{"compound": "La2LuAlO6", "space_group": "R-3", "method": "DFT (PBE)", "density [g/cm³]": 7.409, "mean distance to the nearest neighbour [Å]": 2.058, "lattice constant a [Å]": 5.717, "lattice constant c [Å]": 13.68, "mean distance from the Lu site to its 6 nearest neighbours [Å]": 2.175}
{"compound": "Ba2CdGe2O7", "space_group": "P-42_1m", "method": "DFT (r2SCAN)", "density [g/cm³]": 5.133, "mean distance to the nearest neighbour [Å]": 1.951, "lattice constant a [Å]": 8.674, "lattice constant c [Å]": 5.540, "mean distance from the Cd site to its 4 nearest neighbours [Å]": 2.173}
{"compound": "SrCaMg4Sb4", "space_group": "P2/m", "method": "DFT (PBEsol)", "density [g/cm³]": 4.120, "mean distance to the nearest neighbour [Å]": 2.929, "lattice constant b [Å]": 4.673, "lattice constant c [Å]": 8.075, "β of the conventional cell [°]": 90.09, "mean distance from the Ca site to its 6 nearest neighbours [Å]": 3.263}
{"compound": "TaTi3Si4", "space_group": "Pmmm", "method": "DFT (LDA)", "density [g/cm³]": 6.403, "mean distance to the nearest neighbour [Å]": 2.569, "lattice constant a [Å]": 3.526, "lattice constant b [Å]": 4.273, "lattice constant c [Å]": 7.521, "mean distance from the Ta site to its 12 nearest neighbours [Å]": 2.742}
{"compound": "B2 NiGa", "space_group": "Pm-3m", "observed": "a = 2.879 Å (β, CsCl type)", "method": "DFT (PBEsol)", "density [g/cm³]": 8.993, "mean distance to the nearest neighbour [Å]": 2.488, "lattice constant a [Å]": 2.873, "mean distance from the Ni site to its 8 nearest neighbours [Å]": 2.488}
{"compound": "CaGa2", "space_group": "P6/mmm", "system": "initially P6/mmm", "observed": "a = 4.314, c = 4.314 Å (AlB2 type)", "method": "DFT (PBEsol)", "density [g/cm³]": 4.692, "mean distance to the nearest neighbour [Å]": 2.729, "lattice constant c [Å]": 3.891}
{"compound": "WZr3Si2Ge2", "space_group": "Pm", "method": "DFT (r2SCAN)", "density [g/cm³]": 7.938, "mean distance to the nearest neighbour [Å]": 2.583, "lattice constant a [Å]": 5.241, "lattice constant b [Å]": 3.760, "lattice constant c [Å]": 7.442, "β of the conventional cell [°]": 109.9}
{"compound": "TiWVN3", "space_group": "Imm2", "method": "DFT (r2SCAN)", "density [g/cm³]": 9.454, "mean distance to the nearest neighbour [Å]": 2.064, "lattice constant a [Å]": 2.962, "lattice constant b [Å]": 4.205, "lattice constant c [Å]": 9.157, "mean distance from the W site to its 6 nearest neighbours [Å]": 2.151}
{"compound": "cubic Na3SbSe4", "space_group": "I-43m", "system": "ε_biax = +1.2% in the (001) plane", "method": "DFT (PBE)", "density [g/cm³]": 3.848, "mean distance to the nearest neighbour [Å]": 2.744, "shortest distance from Sb to its first shell of neighbours [Å]": 2.521, "longest distance from Sb to its first shell of neighbours [Å]": 2.521, "strain normal to the (001) plane [%]": -0.963}
{"compound": "AgAlMo2O8", "space_group": "P2/c", "method": "DFT (r2SCAN)", "density [g/cm³]": 5.538, "mean distance to the nearest neighbour [Å]": 1.850, "lattice constant a [Å]": 9.909, "lattice constant b [Å]": 5.677, "lattice constant c [Å]": 4.848, "β of the conventional cell [°]": 90.48}
{"compound": "perovskite NaSbO3", "space_group": "Pnma", "system": "initial space group Pna21", "observed": "a = 5.438, b = 7.662, c = 5.382 Å (diffraction, on the paper's own axes); NaSbO3 (brizziite, R-3): density 4.95 g/cm³ (calculated from X-ray cell)", "method": "DFT (r2SCAN)", "density [g/cm³]": 5.675, "mean distance to the nearest neighbour [Å]": 2.041, "lattice constant a [Å]": 5.462, "lattice constant b [Å]": 7.672, "lattice constant c [Å]": 5.383, "shortest distance from Na to another atom [Å]": 2.288}
{"compound": "HfNbCN", "space_group": "P21/m", "method": "DFT (r2SCAN)", "density [g/cm³]": 10.70, "mean distance to the nearest neighbour [Å]": 2.222}
{"compound": "AgBi2", "space_group": "I4/mmm", "method": "DFT (PBEsol)", "density [g/cm³]": 11.26, "mean distance to the nearest neighbour [Å]": 3.114, "lattice constant a [Å]": 3.339, "lattice constant c [Å]": 13.90, "mean distance from the Bi site to its 12 nearest neighbours [Å]": 3.396}
{"compound": "TeMoO6", "space_group": "P4/mmm", "system": "at 4.5 GPa", "method": "DFT (r2SCAN)", "density [g/cm³]": 5.043, "mean distance to the nearest neighbour [Å]": 1.872, "mean distance from the Te site to its 5 nearest neighbours [Å]": 1.872}
{"compound": "HgAsNI2", "space_group": "Amm2", "method": "rev-vdW-DF2", "density [g/cm³]": 5.566, "mean distance to the nearest neighbour [Å]": 2.307, "lattice constant a [Å]": 4.026, "lattice constant c [Å]": 7.269, "mean distance from the As site to its first shell of neighbours [Å]": 1.650}
{"compound": "β-tin Si", "observed": "Si (phase not stated): density 2.33 g/cm³ (p+ diffused layer)", "method": "DFT (r2SCAN)", "density [g/cm³]": 3.063, "mean distance to the nearest neighbour [Å]": 2.495, "lattice constant a [Å]": 4.814, "lattice constant c [Å]": 2.628, "mean distance from the Si site to its 6 nearest neighbours [Å]": 2.539}
{"compound": "cubic MoC", "space_group": "Fm-3m", "observed": "density 9.15 g/cm³ (fcc), a = 4.28 Å (α, cubic)", "method": "DFT (PBE)", "density [g/cm³]": 8.620, "mean distance to the nearest neighbour [Å]": 2.183, "lattice constant a [Å]": 4.365, "mean distance from the Mo site to its 6 nearest neighbours [Å]": 2.183}
{"compound": "GeSiO4", "space_group": "Cmmm", "method": "DFT (PBEsol)", "density [g/cm³]": 5.239, "mean distance to the nearest neighbour [Å]": 1.815}
{"compound": "tetragonal SrTiO3", "space_group": "I4/mcm", "observed": "a = 5.507, c = 7.796 Å (50 K); SrTiO3 (isometric, Pm-3m): density 5.13 g/cm³ (single crystal)", "method": "DFT (PBEsol)", "density [g/cm³]": 5.183, "mean distance to the nearest neighbour [Å]": 2.084, "lattice constant a [Å]": 5.487, "lattice constant c [Å]": 7.809, "mean distance from the Ti site to its 6 nearest neighbours [Å]": 1.950}
{"compound": "CuZn3O4", "space_group": "P3m1", "method": "DFT (PBEsol)", "density [g/cm³]": 5.745, "mean distance to the nearest neighbour [Å]": 1.957, "lattice constant a [Å]": 3.217, "lattice constant c [Å]": 10.44, "mean distance from the Cu site to its 4 nearest neighbours [Å]": 1.959}
{"compound": "CdZnS2", "space_group": "P3m1", "method": "DFT (PBEsol)", "density [g/cm³]": 4.580, "mean distance to the nearest neighbour [Å]": 2.373, "lattice constant a [Å]": 3.937, "lattice constant c [Å]": 6.533, "shortest distance from Cd to another atom [Å]": 2.485}
{"compound": "Sc2AlN3", "space_group": "Immm", "method": "DFT (PBE)", "density [g/cm³]": 4.162, "mean distance to the nearest neighbour [Å]": 2.140, "lattice constant a [Å]": 3.082, "lattice constant b [Å]": 4.459, "lattice constant c [Å]": 9.227, "mean distance from the Al site to its 6 nearest neighbours [Å]": 2.147}
{"compound": "BaPbTi2O6", "space_group": "P4/mmm", "method": "DFT (r2SCAN)", "density [g/cm³]": 7.123, "mean distance to the nearest neighbour [Å]": 2.141, "lattice constant a [Å]": 3.971, "lattice constant c [Å]": 7.929, "mean distance from the Pb site to its 12 nearest neighbours [Å]": 2.792}
{"compound": "VMo2CrN4", "space_group": "P-6m2", "method": "DFT (PBEsol)", "density [g/cm³]": 8.142, "mean distance to the nearest neighbour [Å]": 2.060, "lattice constant a [Å]": 2.753, "lattice constant c [Å]": 10.90, "mean distance from the V site to its 6 nearest neighbours [Å]": 2.041}
{"compound": "NbCr4MoC6", "space_group": "P-6m2", "method": "DFT (PBEsol)", "density [g/cm³]": 7.206, "mean distance to the nearest neighbour [Å]": 2.063, "lattice constant a [Å]": 2.789, "lattice constant c [Å]": 16.04, "mean distance from the Cr site to its 6 nearest neighbours [Å]": 2.046}
{"compound": "Ga7P3Sb4", "space_group": "Imm2", "method": "DFT (PBE)", "density [g/cm³]": 4.908, "mean distance to the nearest neighbour [Å]": 2.536, "lattice constant a [Å]": 4.183, "lattice constant b [Å]": 4.183, "lattice constant c [Å]": 41.29, "mean distance from the Ga site to its 4 nearest neighbours [Å]": 2.563}
{"compound": "GaSbBN3", "space_group": "P3m1", "method": "rev-vdW-DF2", "density [g/cm³]": 4.737, "mean distance to the nearest neighbour [Å]": 1.858, "lattice constant a [Å]": 3.007, "lattice constant c [Å]": 21.86, "mean distance from the Sb site to its 3 nearest neighbours [Å]": 2.084}
{"compound": "AgAl", "space_group": "P213", "method": "DFT (PBE)", "density [g/cm³]": 6.540, "mean distance to the nearest neighbour [Å]": 2.682, "lattice constant a [Å]": 5.154, "mean distance from the Ag site to its 7 nearest neighbours [Å]": 2.762}
{"compound": "TaN", "space_group": "P6_3/mmc", "observed": "a = 3.048, c = 4.918 Å (diffraction); TaN (phase not stated): density 13.8 g/cm³ (given as specific gravity)", "method": "DFT (PBE)", "density [g/cm³]": 14.86, "mean distance to the nearest neighbour [Å]": 2.241, "lattice constant a [Å]": 2.917, "lattice constant c [Å]": 5.913, "mean distance from the Ta site to its 6 nearest neighbours [Å]": 2.241}
{"compound": "NaO3", "space_group": "I4/mcm", "method": "DFT (PBE)", "density [g/cm³]": 2.305, "mean distance to the nearest neighbour [Å]": 1.675, "lattice constant a [Å]": 8.204, "lattice constant c [Å]": 6.078, "mean distance from the Na site to its 8 nearest neighbours [Å]": 2.589}
{"compound": "La4Fe3O10", "space_group": "I4/mmm", "method": "DFT (PBEsol)", "density [g/cm³]": 7.253, "mean distance to the nearest neighbour [Å]": 2.079, "lattice constant a [Å]": 3.790, "lattice constant c [Å]": 28.15, "mean distance from the Fe site to its 6 nearest neighbours [Å]": 1.944}
{"compound": "Mn", "space_group": "Im-3m", "observed": "Mn (alpha, I-43m): density 7.44 g/cm³ (293 K)", "method": "DFT (PBE)", "remark": "not the ground state", "density [g/cm³]": 8.295, "mean distance to the nearest neighbour [Å]": 2.426, "lattice constant a [Å]": 2.802, "mean distance from the Mn site to its 8 nearest neighbours [Å]": 2.426}